Computed values

MACE-MPA-0 (machine-learned potential) predicts that Mg$_{2}$Ti$_{5}$ in C2/m, #12 (uniaxial [010] strain of +2.25%) has a mean atomic volume of 18.3 Å^3/atom.
r²SCAN predicts that SrCa3Cu4 in P3m1 (-1% uniaxial strain along [1-100]) has a density of states N(E) averaged over approximately E$_{F}$ ± 0.2 eV of 0.522 states/eV per atom, a strain energy E$_{s}$ of 0.522 meV/atom and an axial stress under uniaxial loading (tensile positive) of -0.541 GPa.
rev-vdW-DF2 gives GaIn$_{4}$N$_{4}$Sb in R3m, #160 a mean atomic volume of 17.8 Å^3/atom.
r²SCAN predicts that AlC$_{2}$Ti$_{3}$ MAX phase ((11$\bar{2}$0) in-plane biaxial strain of -1%) has a lattice constant a of 3.049 Å, a cell length c of 18.45 Å, a ρ of 4.320 g/cm3, a mean NN distance of 2.212 Å, a d$_{min}$(C–first shell) of 2.058 Å and a maximum first-shell bond length around carbon of 2.190 Å. Measurements on unstrained AlC2Ti3 (P63/mmc) find a = 3.08 Å (powder XRD). Measurements on unstrained AlC2Ti3 (hexagonal MAX phase, P63/mmc) find a density of 4.25 g/cm³ (theoretical density).
DFT-LDA predicts that AlIn$_{5}$N$_{3}$P$_{3}$ in P3m1, #156 has a density of states N(E) averaged over approximately E$_{F}$ ± 0.4 eV of 0.065 states/eV per atom.
HSE predicts that C$_{6}$H$_{8}$Cl$_{2}$N$_{2}$Ni in P2/c, #13 has a computed lowest direct bandgap of 3.754 eV.
rVV10 predicts that Sn2Se3 in R-3m (remark: without LO-TO splitting) has a top zone-centre optical mode of 186 cm-1.
PBEsol+DMFT gives Fe$_{2}$Mn$_{2}$Pd$_{3}$ in Imm2, #44 (shear strain of +6.75% between the [100] and [010] directions) a maximum PM-phase persistent d-shell moment of 2.836 μB and a maximum equal-time d-shell moment of 3.224 μB.
PET-MAD-S 1.6 (machine-learned potential) gives PRhS in Pmn2$_{1}$, #31 (remark: without LO-TO splitting) a top zone-centre optical mode of 440 cm-1.
r²SCAN predicts that CoMnZn$_{2}$ in I4/mmm, #139 (at 6 gigapascals) has a net spin moment of 1.23 μB per atom.
GGA-PBEsol gives HIMnO in Pmc2$_{1}$, #26 ((010) in-plane biaxial strain of -2%) an electron effective mass of 0.39 m_e.
HSE gives ordered Mg$_{0.4}$Hg$_{0.6}$S in I$\bar{4}$m2, #119 a computed lowest direct bandgap of 1.665 eV.
PET-OMat-S (machine-learned potential) predicts that AgAuCuSn in Ama2, #40 has a VRH shear modulus G of 16.50 GPa, a Young's modulus (Voigt–Reuss–Hill average) of 46.22 GPa, a Voigt-Reuss-Hill Poisson ratio ν$_{VRH}$ of 0.401, a polycrystalline longitudinal sound velocity of 2.987 km s⁻¹, a transverse sound velocity v$_{t}$ of the polycrystalline aggregate of 1.217 km s⁻¹ and a Debye characteristic temperature from elastic data of 156.1 K.
PET-OMAD-S (machine-learned potential) gives Au4Cu3In in I4/mmm (+2.4% uniaxial strain along [100], other dimensions held) a strain energy E$_{s}$ of 4.505 meV/atom and an axial stress under uniaxial loading (tensile positive) of 3.806 GPa.
PET-OMat-S (machine-learned potential) gives Y2CoMoO6 in R-3 (remark: not the ground state; doubtful: it relaxed to a cell whose proportions differ from the given one's by over 8%; without LO-TO splitting) a top zone-centre optical mode of 640 cm-1.
r²SCAN gives α-Na$_{2}$O$_{4}$U (shear strain of +1.5% between the [010] and [100] directions) a mean NN distance of 2.117 Å, a d$_{min}$(U–first shell) of 1.915 Å and a maximum first-shell bond length around uranium of 1.921 Å.